Calculated properties

Calculations on hydrogen bromide phase III (under 1.5 GPa pressure) with HSE06+D3 yield a volume per atom of 20.3 A^3/atom. In the lab, HBr (Cmc21) at ambient pressure shows a volume of 23.36 Å³/atom (diffraction).
Calculations on rhombohedral HfWTi2C4 in R3m with HSE03 yield a volume per atom of 10.6 A^3/atom.
With r²SCAN+SOC, we obtain for rhombohedral Na2BaSnBr6 in R3 a volume per atom of 34.4 A^3/atom.
Calculations on rhombohedral Cu2MoBr6 in R-3 (ε_biax = +1.2% in the (0001) plane) with r²SCAN+D3(BJ) yield a volume per atom of 26.1 A^3/atom.